How well do first-principles methods describe langasite-type La3Ga5SnO14?

Lattice constant a. Calculations give 8.281 Å with DFT (r2SCAN) and 8.281 Å with hybrid DFT (HSE06). Experiment gives 8.251 Å (structure refinement).

Lattice constant c. Calculations give 5.167 Å with DFT (r2SCAN) and 5.163 Å with hybrid DFT (HSE06). In the lab it is 5.146 Å (structure refinement).

Volume. Calculations give 13.2 Å³/atom with DFT-PBEsol, 13.57 Å³/atom with PET-OMAD-S (machine-learned potential), 13.67 Å³/atom with MACE-MPA-0 (machine-learned potential), 13.34 Å³/atom with DFT (r2SCAN), 13.21 Å³/atom with r2SCAN+rVV10, 13.25 Å³/atom with r2SCANh and 13.33 Å³/atom with hybrid DFT (HSE06). In the lab it is 13.19 Å³/atom (diffraction).

Band gap. Calculations give 5.20 eV with hybrid DFT (HSE06), 4.97 eV with r2SCANh, 5.47 eV with GW (G0W0 from r2SCAN), 3.41 eV with DFT-PBEsol, 4.06 eV with EV93, 6.60 eV with DD-RSH-CAM with spin-orbit coupling, 3.43 eV with vdW-DF3-opt1, 5.69 eV with evGW0@r2SCAN, 4.04 eV with r2SCAN+rVV10, 5.28 eV with TASK, 6.38 eV with DD-r2SCANH with spin-orbit coupling, 4.12 eV with DFT (r2SCAN) and 4.02 eV with SCAN. In the lab it is 4.6 eV (langasite family).